| formula | symmetry | method | energy of formation [eV per atom] | experimental value |
|---|---|---|---|---|
| Tl2Te3 | Cc | r²SCAN+rVV10 | -0.18 | Tl2Te3 (C2/c): formation enthalpy -90.2 kJ/mol, or -0.187 eV per atom (at 298 K, by electromotive force measurements) |
| bixbyite-type dithulium trisulfide | - | HSE06 | -2.31 | - |